Simulation summary

ScZn<sub>2</sub>Ge in P4/mmm, no. 123; r2SCAN meta-GGA; formation enthalpy -0.44 eV/atom
MoReGa<sub>5</sub>Ge in Cmmm, no. 65; r2SCAN meta-GGA; magnetization M 0.00 μ_B/atom
RbAlSe<sub>2</sub> in C2/c, no. 15; r²SCAN+rVV10; static k value 7.2
LuScO<sub>2</sub>I<sub>2</sub> in Pma2, no. 28; optB86b-vdW; formation enthalpy -2.70 eV/atom
LiTc<sub>3</sub>Pt<sub>2</sub> in P-6m2, no. 187; anisotropic Eliashberg theory in PBEsol; superconducting critical temperature T<sub>c</sub> (anisotropic Migdal–Eliashberg) 8.2 K
Ni4Ge3P9 in R3; r2SCAN meta-GGA; formation enthalpy -0.30 eV/atom
SrGa2AsH2 in P1; r2SCAN meta-GGA; average volume per atom 18.9 Å^3/atom
Y(NH2)3 in R3c; r2SCAN meta-GGA; formation enthalpy -0.66 eV/atom
Na2Zn2AsP in P-6m2; r2SCAN meta-GGA; calculated energy band gap 1.20 eV
LaBiTa<sub>2</sub>O<sub>8</sub> in P1, no. 1; HSE06 hybrid DFT; calculated energy band gap 4.24 eV
BaCa<sub>2</sub>PtAu<sub>3</sub> in Imm2, no. 44; r2SCAN meta-GGA; ρ<sub>calc</sub> 9.20 g/cc; decomposition energy ΔE<sub>d</sub> (compound minus competing phases) 38 meV atom⁻¹; E<sub>coh</sub> per atom 4.01 eV/atom; DOS(E<sub>F</sub>) 0.39 per eV per atom
TiWB<sub>2</sub> in Amm2, no. 38; r2SCAN meta-GGA; average volume per atom 10.2 Å^3/atom
OsSbS in P2<sub>1</sub>/c, no. 14; r2SCAN meta-GGA; ρ<sub>calc</sub> 10.21 g/cc; decomposition energy ΔE<sub>d</sub> (compound minus competing phases) -56 meV atom⁻¹; E<sub>coh</sub> per atom 4.87 eV/atom; vs experimental value: density 10.35 g/cm³ (arsenopyrite type, 298 K, X-ray density)
Rb2NaYSb2 in P-4m2; r²SCAN+rVV10; average volume per atom 37.6 Å^3/atom
CsPdPtSe<sub>3</sub> in C2/m, no. 12; r²SCAN+rVV10; static k value 10.6
fergusonite LaNbO<sub>4</sub> in C2/c, no. 15; HSE06 hybrid DFT; calculated energy band gap 5.37 eV; vs experimental value: band gap 4.35 eV (monoclinic fergusonite, powder, UV-vis diffuse reflectance)
ordered PbBr<sub>0.5</sub>Cl<sub>1.5</sub> in Pn-3m, no. 224; r²SCAN+rVV10; static k value 40.8
Ruddlesden–Popper La<sub>2</sub>Ag<sub>2</sub>Ti<sub>3</sub>O<sub>10</sub>; r2SCAN meta-GGA; high-frequency dielectric constant 5.58; lowest optic-mode frequency ω<sub>opt</sub>,min 12 1/cm; highest optical phonon frequency for q → 0 including the nonanalytic term 866 1/cm; Ag vibrational wavenumber (in phase with its own images) 68 1/cm
SrAsH in Cmcm, no. 63; r2SCAN meta-GGA; formation enthalpy -0.81 eV/atom
Ca2Mg3Al in P63/mmc; r2SCAN meta-GGA; ρ<sub>calc</sub> 1.91 g/cc; decomposition energy ΔE<sub>d</sub> (compound minus competing phases) 11 meV atom⁻¹; E<sub>coh</sub> per atom 2.33 eV/atom; DOS(E<sub>F</sub>) 0.44 per eV per atom
TbZnSbTe in P3m1, temperature: 300, doping: 20; a relaxation time of 10 fs in r²SCAN with spin-orbit coupling; power factor S²σ at optimal electron doping at room temperature for a relaxation time of 10 fs 14.4 μW/(cm K²); maximum p-type power factor at room temperature (τ = 10 fs) 4.1 μW/(cm K²)
Rb<sub>2</sub>W<sub>4</sub>O<sub>13</sub> in P2, no. 3; r2SCAN meta-GGA; magnetization M 0.00 μ_B/atom
LaSe<sub>2</sub> in P2<sub>1</sub>/c, no. 14; r²SCAN+rVV10; ρ<sub>calc</sub> 6.33 g/cc; decomposition energy ΔE<sub>d</sub> (compound minus competing phases) -11 meV atom⁻¹; E<sub>coh</sub> per atom 5.25 eV/atom
β-NaBH<sub>4</sub> in P4<sub>2</sub>/nmc, no. 137; HSE06 hybrid DFT; calculated min. direct gap 7.67 eV
KBaNb2N4 in P4mm; r2SCAN meta-GGA; magnetization M 0.00 μ_B/atom
β-SnF<sub>2</sub>; rev-vdW-DF2; average volume per atom 17.7 Å^3/atom; vs experimental value: volume 18.11 Å³/atom (diffraction)
La4Ge4Br in I-4m2; r²SCAN+rVV10; average volume per atom 27.9 Å^3/atom
ThAl<sub>3</sub>C in Cmcm, no. 63; r2SCAN meta-GGA; magnetization M 0.00 μ_B/atom
Nb<sub>6</sub>GeSb in Pm-3, no. 200, (211) surface; r2SCAN meta-GGA; electron work function 3.77 eV
cubic spinel CuIn<sub>5</sub>S<sub>8</sub>; r2SCAN meta-GGA; formation enthalpy -0.74 eV/atom
MgZn<sub>2</sub>O<sub>3</sub> in P-3m1, no. 164, temperature: 300, carriers: electrons, doping: 19; r²SCAN's bands with HSE06's correction to the gap (without spin-orbit coupling); calculated band gap of the band structure used 3.74 eV
ordered Ta<sub>0.5</sub>Nb<sub>0.5</sub>Tc in Fm-3m, no. 225; r2SCAN meta-GGA; ρ<sub>calc</sub> 12.20 g/cc; decomposition energy ΔE<sub>d</sub> (compound minus competing phases) 1 meV atom⁻¹; E<sub>coh</sub> per atom 7.23 eV/atom; DOS(E<sub>F</sub>) 0.28 per eV per atom